DFT results

Compound  Symmetry  System  Functional  Remark  Result  expt.
Ag5CuSn2  Pmm2  -  revPBE  doubtful: it includes the strain energy of another functional's geometry  formation energy per atom 0.02 eV/atom  -
Sc4In3N7  R-3m  -2% biaxial strain in the (0001) plane  PET-OMAD-S (machine-learned potential)  -  volume per atom 11.4 Å3/atom  -
ordered PbTe0.5S0.5  P4/mmm  -  PBE  without LO-TO splitting  ω_max(Γ) 85 cm-1  -
InGaAl2P4  Pm  -  PBE0@PBE  -  calculated min. direct gap 2.858 eV  -
AlGaPAs  Pmc21  -  PBE+D3  -  calculated Eg 1.10 eV  -
KLaRu2O6  Amm2  +3.6% biaxial strain in the (001) plane, other dimensions held  MACE-MPA-0 (machine-learned potential)  without LO-TO splitting  ω_max(Γ) 472 cm-1  -
TiTa3C4  P3m1  -  LDA  -  DOS near EF (about ±0.2 eV) 0.514 states/eV per atom  -
Ag2PbP2O7  P-1  -3% uniaxial strain along [100]  PBEsol  -  a 5.126 Å; b-axis lattice constant 6.800 Å; c 10.34 Å; crystallographic density Dx 6.114 g/cm3; average nearest-neighbor distance ⟨dNN⟩ 1.729 Å; minimum first-shell distance around O 1.514 Å  Ag2PbP2O7 (P-1): a = 5.502, b = 7.008, c = 10.018 Å (diffraction, on the paper's own axes)
Zr2W3N5  R-3m  -  PBEsol  -  formation energy per atom -0.74 eV/atom  -
ZrGeSi4N8  Pm  -3.6% biaxial strain parallel to (001)  GFN1-xTB (tight binding)  doubtful  harmonic mean of the directional hole effective masses 2.281 m_0  -
Mg2CdWTe6  Fm-3m  -  PBEsol  -  crystallographic density Dx 5.742 g/cm3; average nearest-neighbor distance ⟨dNN⟩ 2.901 Å; a 10.87 Å; minimum nearest-neighbour distance for W 2.647 Å  -
PbPtHfO4  I4mm  -  SCAN  -  calculated min. direct gap 1.045 eV  -
Ga5PAs2Sb2  Imm2  -  PBEsol  doubtful: it includes the strain energy of another functional's geometry  formation energy per atom -0.22 eV/atom  -
ordered Sc0.8Ga0.2N  R-3m  -  optB86b-vdW  doubtful: it includes the strain energy of another functional's geometry  formation energy per atom -1.75 eV/atom  -
LaYGa2O6  R32  pressure: 10 GPa  PBE  -  effective mass of electrons 0.53 m_0  -
LiCs3BrICl2  P4/mmm  -  PET-OMat-S (machine-learned potential)  -  lowest optical phonon frequency at Γ (imaginary shown as negative) -176.7 cm-1  -